DFT results

Task: estimate the LDA result for V<sub>4</sub>NbC<sub>5</sub> (I4/mmm) (remark: doubtful: it includes the strain energy of another functional's geometry).
Answer: ΔE<sub>f</sub> -0.48 eV per atom

Task: estimate the SevenNet-0 (machine-learned potential) result for CaSi2 (Fm-3m).
Answer: ΔE<sub>f</sub> 0.57 eV per atom
Measurements on CaSi2 (R-3m) find a formation enthalpy of -113 kJ/mol (give or take 0.017, at 298 K, from vapour pressures by Knudsen effusion).